Calculated properties

AlAs [F-43m], intrinsic SF on (111), in a short supercell by DFT-r2SCAN (remark: this method missed its lab check on alloys) -> planar fault energy 26.0 mJ/m²
clean (0001) surface of ruthenium, reaction HfCp(NMe2)3 → C11H22HfN3* + H* (by C-H scission; HfCp(NMe2)3 = (cyclopentadienyl)tris(dimethylamido)hafnium) at a full inhibitor layer of hexafluoroacetylacetone (enol) (bound by Hhfac → C5HO2F6* + ½ H2; 2.5 per nm²), 1.57 nm² cell by r²SCAN+rVV10 (remark: an unconfirmed saddle; the inhibitors move aside, over an unknown barrier) -> d_TS(C–H), reacting atoms 1.59 Å, d_TS(H–Ru), reacting atoms 1.80 Å, d_TS(C–Ru), reacting atoms 3.27 Å
amorphous HfO2 with 6.7 OH per nm², reaction O-H* + HfCl4 → O-HfCl3* + HCl at a full inhibitor layer of 2,2,6,6-tetramethyl-3,5-heptanedione (enol) (bound by Hthd + OH* → C11H19O2* + H2O; 1.7 per nm²), 1.19 nm² cell, gas at 10 Pa by transition-state theory on rev-vdW-DF2//r²SCAN+rVV10 (remark: not checked against measurements; a surface atom is drawn up, over an unknown barrier; an unconfirmed saddle; one patch of a glass that a learned potential made; with estimated vibrations) -> log10 of the first-order rate constant for reaction of the adsorbed species, in s⁻¹, at 250 °C 2.4
La3Pd4Si4 [Immm], axes a < b < c by DFT-r2SCAN -> a-axis length 4.268 Å, lattice parameter b 4.292 Å, cell length c 24.632 Å; vs lab value: a = 4.236, b = 4.29, c = 24.54 Å (polycrystal, 295 K, powder X-ray diffraction, on the paper's own axes)